DFT results

DFT-HSE06 predicts that orthorhombic CaBr$_2$ has a calculated direct band gap of 5.93 eV. r2SCAN+rVV10 gives MgIrCuSn (space group #216) (wavelength: 740, thickness: 10) a minimum principal-axis plasma energy ħω_p,min of 6.84 eV, a 740 nm reflectivity of 65 %, a −Re(ε)/Im(ε) at a wavelength of 740 nm of 1.14, a perceptual lightness L* of 68, a CIELAB a* of 0.00 and a CIE 1976 colour parameter b* of -13. DFT-r2SCAN predicts that LiNi$_2$Ga$_3$ (space group #71) has a crystallographic density D$_x$ of 7.53 g/cm3, an energy relative to competing phases of 48 meV per atom, a cohesive energy of the solid of 3.59 eV/atom and an electronic density of states at the Fermi level N(E$_F$) of 0.28 per eV per atom. DFT-r2SCAN gives LuOsSi (space group #62) a flat-surface solar absorptance of 51 %, a −Re(ε)/Im(ε) at a wavelength of 633 nm of 0.00, a 633 nm reflectivity of 45 % and a visible light transmittance of a film 10 nm thick of 30 %. PBEsol, from the optical spectrum predicts that Mg$_2$TiPd$_3$ (space group #164) (wavelength: 633, thickness: 10) has a plasma frequency of the Drude term of 4.66 eV. DFT-r2SCAN gives ZrSb2 (space group P4/nmm) (no spin) an atomic volume of 24.6 Å3/atom. Experimentally, ZrSb2 (Pnnm) has a volume of 24.13 Å³/atom (diffraction). rev-vdW-DF2 predicts that gamma-InSe (space group R3m) has a crystallographic density D$_x$ of 5.39 g/cm3 and an energy relative to competing phases of -22 meV per atom. Experimentally, InSe (R3m) has a density of 5.53 g/cm³ (rhombohedral). DFT-r2SCAN predicts that Ba$_2$ZnSi (space group #194) has a formation energy of -0.37 eV/atom.